MoPtAl₂ (P4/mmm, no. 123) by DFT-PBEsol → DOS within ~0.2 eV of E_F 0.648 states/eV per atom, mean carrier speed at the Fermi energy 3.843 10⁵ m/s
ZnAl3 (C2/m) by SCAN → DOS within ~0.2 eV of E_F 0.344 states/eV per atom, mean carrier speed at the Fermi energy 12.77 10⁵ m/s
B20 CrGe (P2₁3, no. 198) by DFT-PBEsol → DOS within ~0.2 eV of E_F 0.977 states/eV per atom, degree of spin polarisation around E_F 28.12 %, maximum atom-resolved spin moment 0.741 Bohr magnetons
CsCo₂P₂ (I4/mmm, no. 139) by GAM → DOS within ~0.2 eV of E_F 0.651 states/eV per atom, isotropic shear modulus μ (Hill approximation) 32.36 GPa, Young's modulus (Voigt–Reuss–Hill average) 80.41 GPa, C11 126.5 GPa, C12 23.54 GPa, C13 25.87 GPa
YMnF6 (Fm-3m) by LDA (VWN) → DOS within ~0.2 eV of E_F 0.501 states/eV per atom, degree of spin polarisation around E_F 100 %, maximum atom-resolved spin moment 3.425 Bohr magnetons
B11 TiAu (P4/nmm), +0.8% uniaxial strain along [001] by HISS → DOS within ~0.2 eV of E_F 0.347 states/eV per atom, mean carrier speed at the Fermi energy 6.414 10⁵ m/s
LiMoOsAl (F-43m, no. 216) by DFT (LDA) → DOS within ~0.2 eV of E_F 0.132 states/eV per atom
Sr2NiAl (R3m) by OFR2 → DOS within ~0.2 eV of E_F 0.865 states/eV per atom, mean carrier speed at the Fermi energy 3.720 10⁵ m/s
Hf3Ru2Ni (P4/mmm), on the lattice of Hf3Ru2Ir by optB88-vdW → DOS within ~0.2 eV of E_F 0.748 states/eV per atom
TaC₂ (P6/mmm, no. 191), at the lattice parameters of TaB₂ by rev-vdW-DF2 → DOS within ~0.2 eV of E_F 0.485 states/eV per atom, mean carrier speed at the Fermi energy 7.823 10⁵ m/s
Ca2AuB (R3m) by DFT (r2SCAN) → DOS within ~0.2 eV of E_F 0.628 states/eV per atom, mean carrier speed at the Fermi energy 4.086 10⁵ m/s, intraband plasma frequency ω_p (isotropic average) 4.059 eV, Drude plasma frequency for light polarized in the basal plane 4.627 eV, bare c-axis plasma frequency ω_p,c 2.572 eV, orientation-averaged ρλ product 18.62 10⁻¹⁶ Ω m²
CsCl-type ZrCo by rev-vdW-DF2+SOC (remark: not the ground state) → DOS within ~0.2 eV of E_F 1.230 states/eV per atom, maximum atom-resolved spin moment 0.626 Bohr magnetons, max. abs. orbital moment on a single atom 0.037 Bohr magnetons
Nb₂CdCl₆ (C2/m, no. 12) by M11-L → DOS within ~0.2 eV of E_F 0.354 states/eV per atom
FeB (Cmcm, no. 63), applied [100]–[001] shear of +4.5% by DFT-PBEsol → DOS within ~0.2 eV of E_F 0.806 states/eV per atom, mean carrier speed at the Fermi energy 2.478 10⁵ m/s, degree of spin polarisation around E_F -55.84 %, maximum atom-resolved spin moment 1.163 Bohr magnetons, total energy per atom referenced to zero strain 11.08 meV per atom, τ_shear 10.20 GPa [measured: unstrained FeB (Pnma): ordered moment 1.1 μB (for Fe, 4 K, magnetisation)]
Nb₂S (P4/nmm, no. 129) by r2SCAN+D3(BJ) → DOS within ~0.2 eV of E_F 0.613 states/eV per atom
RuCu8 (I4/mmm), at 9 GPa by N12 → DOS within ~0.2 eV of E_F 0.619 states/eV per atom
DyAg₃Ga₂ (P6/mmm, no. 191), at the lattice parameters of DyCu₃Ga₂ by DFT-PBEsol (remark: doubtful) → DOS within ~0.2 eV of E_F 1.399 states/eV per atom, degree of spin polarisation around E_F -71.54 %
quaternary Heusler MnCoNiSn (F-43m, no. 216), biaxially strained by +0.5% in the (001) plane by DFT (r2SCAN) → DOS within ~0.2 eV of E_F 0.236 states/eV per atom, mean carrier speed at the Fermi energy 7.444 10⁵ m/s, degree of spin polarisation around E_F 30.99 %, maximum atom-resolved spin moment 3.881 Bohr magnetons, total energy per atom referenced to zero strain 0.391 meV per atom, direction-averaged in-plane stress σ_ip (positive for tension) 0.985 GPa
BaAgO₂ (P4/mmm, no. 123) by DFT-PBEsol → DOS within ~0.2 eV of E_F 0.166 states/eV per atom, mean carrier speed at the Fermi energy 7.953 10⁵ m/s
Mo₂WAl (Fm-3m, no. 225) by hybrid DFT (HSE06) → DOS within ~0.2 eV of E_F 0.634 states/eV per atom, mean carrier speed at the Fermi energy 4.728 10⁵ m/s, isotropic shear modulus μ (Hill approximation) 77.10 GPa, Young's modulus (Voigt–Reuss–Hill average) 209.6 GPa, C11 291.1 GPa, C12 226.5 GPa
Sc₃As₂S (P-3m1, no. 164), biaxially strained by +3.6% in the (0001) plane by rSCAN → DOS within ~0.2 eV of E_F 0.330 states/eV per atom
SrZn₂AlSi (Imm2, no. 44), at the lattice parameters of CaZn₂AlSi by optB86b-vdW → DOS within ~0.2 eV of E_F 0.199 states/eV per atom
BaMgIn3 (I-4m2), +0.5% biaxial strain in the (001) plane by hybrid DFT (HSE06) → DOS within ~0.2 eV of E_F 0.275 states/eV per atom, total energy per atom referenced to zero strain 0.411 meV per atom, direction-averaged in-plane stress σ_ip (positive for tension) 0.381 GPa
ZnPbBi₂ (I-42d, no. 122) by v2-sregTM → DOS within ~0.2 eV of E_F 0.194 states/eV per atom
WRuRhPt (Pmmm, no. 47), at the lattice parameters of NbRuRhPt by DFT-PBEsol → DOS within ~0.2 eV of E_F 0.829 states/eV per atom, mean carrier speed at the Fermi energy 3.610 10⁵ m/s
L10 VIr (P4/mmm, no. 123), biaxially strained by +0.5% in the (100) plane by hybrid DFT (HSE06) → DOS within ~0.2 eV of E_F 0.763 states/eV per atom, mean carrier speed at the Fermi energy 5.898 10⁵ m/s, total energy per atom referenced to zero strain 1.230 meV per atom, direction-averaged in-plane stress σ_ip (positive for tension) 2.882 GPa
A15 V₃Ga (Pm-3n, no. 223), biaxially strained by +3% in the (001) plane by DFT (r2SCAN) → DOS within ~0.2 eV of E_F 1.408 states/eV per atom, direction-averaged in-plane stress σ_ip (positive for tension) 6.186 GPa
MgHf2C (P63/mmc) by DFT-PBEsol → DOS within ~0.2 eV of E_F 0.654 states/eV per atom, isotropic shear modulus μ (Hill approximation) 39.21 GPa, Young's modulus (Voigt–Reuss–Hill average) 104.3 GPa, C11 230.1 GPa, C12 78.58 GPa, C13 35.08 GPa
Ca₄GeAs (P4/mmm, no. 123), at the lattice parameters of Ca₄SnAs by DFT (LDA) → DOS within ~0.2 eV of E_F 0.588 states/eV per atom
CrIr3 (Pm-3m), +1.5% biaxial strain in the (110) plane, other dimensions held by v2-sregTM → DOS within ~0.2 eV of E_F 0.732 states/eV per atom, mean carrier speed at the Fermi energy 5.454 10⁵ m/s, degree of spin polarisation around E_F 42.52 %, maximum atom-resolved spin moment 2.075 Bohr magnetons
Hf₂CrN₃ (Immm, no. 71), biaxially strained by +1.5% in the (001) plane by hybrid DFT (HSE06) → DOS within ~0.2 eV of E_F 0.177 states/eV per atom, degree of spin polarisation around E_F -11.69 %, maximum atom-resolved spin moment 2.988 Bohr magnetons, total energy per atom referenced to zero strain 8.180 meV per atom, direction-averaged in-plane stress σ_ip (positive for tension) 7.195 GPa
L12 Au₃Cu, uniaxial strain ∥ [111]: -4.5%, transverse dimensions constant by TASK (remark: doubtful) → DOS within ~0.2 eV of E_F 0.266 states/eV per atom, mean carrier speed at the Fermi energy 10.12 10⁵ m/s